Calculated properties

Ca3NpN4 [I4/mmm, tetragonal] by DFT (r2SCAN) -> bulk modulus K 124 GPa
Na2SrP4O12 [I-4, tetragonal] by DFT (r2SCAN) -> volume per atom 13.5 Å³ per atom; vs experiment: Na2SrP4O12 (P4/nbm): volume 12.74 Å³/atom (diffraction)
YZr [Pm-3m, cubic] by DFT (PBE) -> volume per atom 27.1 Å³ per atom
RbFe2Se2S [Cmcm, orthorhombic] by r²SCAN+rVV10 -> largest atomic magnetic moment 3.13 Bohr magnetons, μ0M 0.00 T, energy change from FM to the most stable non-FM ordering -528 meV per magnetic atom
GdYNi4 [F-43m, cubic] by DFT (r2SCAN) -> volume per atom 15.1 Å³ per atom
Hg3MnSe4 [Pmn21, orthorhombic] by DFT (r2SCAN) -> calculated E_gap 0.00 eV
KAuO [I4/mmm, tetragonal] by DFT (r2SCAN) -> net magnetization 0.00 μB per atom
(C3H3N3)2(I2) [P-1] by r²SCAN+D4 -> formation energy per atom 0.20 eV atom⁻¹
ferrous fluoride [I-42d, tetragonal] by r²SCAN+U -> ρ 2.03 g/cm³, energy above the convex hull of competing phases 278 meV atom⁻¹; vs experiment: FeF2 (rutile, P42/mnm): density 4.28 g/cm³
Rb2NaTmCl6 [Fm-3m] by r²SCAN+rVV10 -> ρ 3.34 g/cm³, energy above the convex hull of competing phases -9 meV atom⁻¹
TiRh2Al2 [P4/mmm, tetragonal] by DFT (r2SCAN) -> formation energy per atom -0.95 eV atom⁻¹
Ga2Te5 [I4/m] by r²SCAN+D4 -> formation energy per atom -0.29 eV atom⁻¹
Lu3PdAg2Al3 [P-62m, hexagonal] by DFT (r2SCAN) -> net magnetization 0.00 μB per atom
m-zirconium dioxide by r²SCANh -> calculated E_gap 5.05 eV; vs experiment: band gap 5.5 eV
RbCdICl2 [P4/mbm, tetragonal] by hybrid DFT (HSE06) -> calculated E_gap 2.45 eV
AgPdF3 [Pm-3m, cubic] by r²SCAN linear response -> width of the magnon spectrum calculated by linear response 406 meV, paramagnetic Curie temperature θp from linear-response theory -1065 K, magnon velocity from linear response 150.5 km/s